Computed values

We ran PET-OMAD-S (machine-learned potential) on WMo (Cmme) and found that its cell volume per atom is 15.5 Å³/atom. When AgNa5As2 (R-3m, #166) is calculated with DFT (r2SCAN), the cell volume per atom is 23.4 Å³/atom. When LaYMn2CSi2 (Cm) is calculated with DFT (r2SCAN), the cell volume per atom is 17.0 Å³/atom. We ran PET-MAD-S 1.6 (machine-learned potential) on ordered Ba0.5Sr0.5MgZnN2 (Amm2, #38) and found that its cell volume per atom is 17.4 Å³/atom. We ran MACE-MPA-0 (machine-learned potential) on orthorhombic FeYbO3 (Pnma, #62) and found that its cell volume per atom is 10.9 Å³/atom. Experimentally, it has a volume of 11.01 Å³/atom (diffraction). We ran r2SCAN+SOC on BiIn2LiSe2 (I-4m2, #119) and found that its cell volume per atom is 30.1 Å³/atom. We ran DFT-PBEsol on Pb2Co2Ca (I4/mmm, #139) and found that its cell volume per atom is 20.7 Å³/atom. When ordered MgS0.25Se0.5Te0.25 (C2, #5) is calculated with hybrid DFT (HSE06), the cell volume per atom is 26.9 Å³/atom. We ran DFT-PBEsol on GaAg2Au2 (P4/mbm, #127) and found that its cell volume per atom is 17.9 Å³/atom. When NiZn2Li3Na3O6 (P31m, #157) is calculated with PET-OMat-S (machine-learned potential), the cell volume per atom is 11.2 Å³/atom. When Pd4Ni4Pt (I4/mmm) is calculated with EAM (force field), the cell volume per atom is 13.1 Å³/atom. When Ta5NbS8 (Pm) (at 3 GPa) is calculated with DFT (r2SCAN), the cell volume per atom is 18.7 Å³/atom.